First-principles data

Calculations on C28H22Cl4N2Pt [P-1] with DFT (r2SCAN) yield a non-SOC r2SCAN band gap of 1.83 eV. With DFT (r2SCAN), we obtain for Rb<sub>3</sub>KIn<sub>2</sub>Br<sub>6</sub> [No. 12] a non-SOC r2SCAN band gap of 3.19 eV. Calculations on SrCa<sub>2</sub>Po<sub>3</sub> [No. 71] with DFT (r2SCAN) yield a non-SOC r2SCAN band gap of 1.81 eV. Calculations on CsHgBr<sub>3</sub> [No. 152] with DFT (r2SCAN) yield a non-SOC r2SCAN band gap of 1.54 eV. In experiments on CsHgBr3 (trigonal noncentrosymmetric, P32), the band gap is 3.0 eV (powder, UV-vis diffuse reflectance). Calculations on C11H15N3O3 [P-1] with DFT (r2SCAN) yield a non-SOC r2SCAN band gap of 3.07 eV. With DFT (r2SCAN), we obtain for SrTcN<sub>3</sub> [No. 15] a non-SOC r2SCAN band gap of 1.91 eV. Calculations on COS [No. 160] with DFT (r2SCAN) yield a non-SOC r2SCAN band gap of 5.05 eV. With DFT (r2SCAN), we obtain for Ba<sub>7</sub>Br<sub>2</sub>Cl<sub>12</sub> [No. 174] a non-SOC r2SCAN band gap of 5.21 eV.